1. CNNbZr (space group Pnma): r²SCAN mean atomic volume 11.7 A^3/atom
2. Ruddlesden–Popper O7Sr3V2: r²SCAN (remark: the magnetic order is undecided) max. atomic moment 0.81 μB, spontaneous magnetization 0.16 T, magnitude of the spin polarization at the Fermi level 100 %, energy of the lowest non-ferromagnetic order relative to the ferromagnetic state 0.0 meV per magnetic atom
3. (C2H6)(CH4)(HCl)2(PBrF2) (space group P-1), (-211) slab: r2SCAN+rVV10 (remark: perhaps lowered by a distortion) surface energy γ 0.08 J m⁻²
4. CrF6Rh (space group P312): r2SCAN+U shear modulus 52 GPa, Young's modulus 133 GPa
5. As4Mg (space group P4_12_12): r2SCAN+rVV10 mean atomic volume 23.1 A^3/atom; vs expt.: volume 22.91 Å³/atom (diffraction)
6. Cr2Ta(100) slab (space group Fd-3m), treated as non-magnetic: DFT-LDA surface energy γ 3.75 J m⁻²
7. Pt3Se4 (space group R-3m): optB86b-vdW mass density 10.65 g/cm3, E_hull (compound itself excluded from the hull) 11 meV per atom, density of states at the Fermi energy 0.34 per eV per atom
8. BMoO3 (space group R-3c), double counting: following, bands: r2scan, kelvin: 600, wavelength: 633: r2SCAN+DMFT at 600 K with no U on the anions paramagnetic band gap in the DMFT optical calculation 1.8 eV, reflectivity at 633 nm (DMFT) 15 %, α_DMFT(λ = 633 nm) 1.2 per μm, DMFT absorption onset (α = 5 μm⁻¹) in the insulating state 2.5 eV, α_sol (200 nm film, DMFT) 25 %
9. ordered Cd0.5Zn0.5As (space group Pca2_1), carriers: holes: HSE hole mass mh along the lowest-mass direction with the HSE06 hybrid functional 0.21 m0, maximum effective mass of holes over all directions with the HSE06 hybrid functional 0.71 m0, assured DOS mass md* for holes from HSE06 0.40 m0, Nv*K* for holes (HSE06) 1.1, assured valence-band Fermi surface complexity factor Nv*K* from HSE06 1.1, HSE06 minimum direct VB1–VB2 splitting near the VBM 0.39 eV
10. C3N5Nb4Sc4 (space group R-3m): r²SCAN mean atomic volume 11.2 A^3/atom
11. Ta4WPd3Se (space group P4/nmm): r²SCAN mean atomic volume 17.2 A^3/atom
12. BaGeSi (space group Pmn2_1): r²SCAN theoretical Eg^dir 1.03 eV
13. Ge2Mn2Na (space group I4/mmm): phonons alone in PBEsol, with the spins held in order, at 300 K (remark: relaxed again to an a axis 6% shorter than its try's) resistivity due to electron-phonon scattering at 300 K 47.09 uOhm cm, electron mean free path due to electron-phonon scattering at 300 K 5.6 nm
14. La2N3Ru (space group C2/c): r2SCAN+rVV10 mean atomic volume 15.2 A^3/atom
15. monoclinic lanthanum orthovanadate: r²SCAN mass density 5.04 g/cm3, E_hull (compound itself excluded from the hull) 10 meV per atom, atomisation energy per atom 6.60 eV/atom
16. elpasolite-type F6FeK2Li: r²SCAN max. atomic moment 4.02 μB, spontaneous magnetization 0.00 T, energy of the lowest non-ferromagnetic order relative to the ferromagnetic state -2 meV per magnetic atom